Computed values

We ran PBEsol on γ-MoC in P-6m2, no. 187 and found that its K0 is 373 GPa. We ran PBEsol on tetragonal ordered Ge0.25Si0.75 in P-4m2, no. 115 and found that its atomic volume is 20.6 A^3/atom. We ran LDA on orthorhombic HfNiSi2 in Pmn21, no. 31 (remark: doubtful: it includes the strain energy of another functional's geometry) and found that its enthalpy of formation is -0.66 eV per atom. When a sheet of ordered NbMoS2.5Se1.5 (in-plane strain: +2%, biaxial) is calculated with PBE, the D(E) averaged from about 0.2 eV below to about 0.2 eV above EF is 0.523 states/eV per atom, the total energy per atom referenced to zero strain is 9.475 meV/atom and the average in-plane stress (tensile positive) is 2.500 N/m. We ran PBE+U on cubic Eu5Ru3Al2 in I213, no. 199 and found that its largest single-site spin moment (m_max) is 6.780 Bohr magnetons. We ran r²SCAN on ZrVN2 in P4/mmm (remark: doubtful: it includes the strain energy of another functional's geometry) and found that its enthalpy of formation is -1.54 eV per atom. We ran PBEsol on TiO2(B) (uniaxial [001] strain of +3.6%, laterally clamped) and found that its calculated bandgap is 2.62 eV. Experimentally, TiO2 (TiO2 (B), C2/m) has a band gap of 3.0 eV (n-type). We ran PET-OMAD-S (machine-learned potential) on trigonal PbSi2CGe2 in P3m1, no. 156 (remark: without LO-TO splitting) and found that its top zone-centre optical mode is 802 cm⁻¹. We ran CHGNet 0.3.0 (machine-learned potential) on SrRuO3 in Imma and found that its atomic volume is 12.6 A^3/atom. Experimentally, SrRuO3 (Pnma) has a volume of 12.08 Å³/atom (diffraction). We ran MACE-MPA-0 (machine-learned potential) on PdNiSi2 in Pmc21 (-1% uniaxial strain along [001]) and found that its total energy per atom referenced to zero strain is 0.682 meV/atom and its tension-positive uniaxial stress is -1.634 GPa. We ran optB88-vdW on monoclinic Ti3W3C5 in Cm, no. 8 (under biaxial strain of +1.6% in the (001) plane) and found that its calculated bandgap is 0.00 eV. We ran revPBE on orthorhombic TiNbGe2Si2 in F222, no. 22 and found that its D(E) averaged from about 0.2 eV below to about 0.2 eV above EF is 0.273 states/eV per atom. When rhombohedral LaFeO3 in R-3c, no. 167 (under an applied pressure of 3 GPa) is calculated with SCAN, the D(E) averaged from about 0.2 eV below to about 0.2 eV above EF is 0.311 states/eV per atom, the spin polarization around the Fermi energy is -46.81 % and the largest single-site spin moment (m_max) is 3.505 Bohr magnetons. When LaFeO3 (Pnma) at ambient pressure is measured, the ordered moment is 4.6 μB (for Fe). When tetragonal CdZn2S3 in I-4m2, no. 119 (under biaxial strain of +1% in the (001) plane) is calculated with PBE, the atomic volume is 22.2 A^3/atom. We ran SevenNet-0 (machine-learned potential) on monoclinic ordered Sn0.25Ge0.5Si0.25O2 in C2, no. 5 (under biaxial strain of +3% in the (100) plane) and found that its total energy per atom referenced to zero strain is 3.086 meV/atom and its mean in-plane normal stress in the tension-positive convention is 0.999 GPa. When cubic perovskite KNbO3 (under biaxial strain of +2% in the (001) plane) is calculated with LAK, the atomic volume is 13.4 A^3/atom. Measurements on unstrained KNbO3 (P4mm) find a volume of 12.98 Å³/atom (diffraction).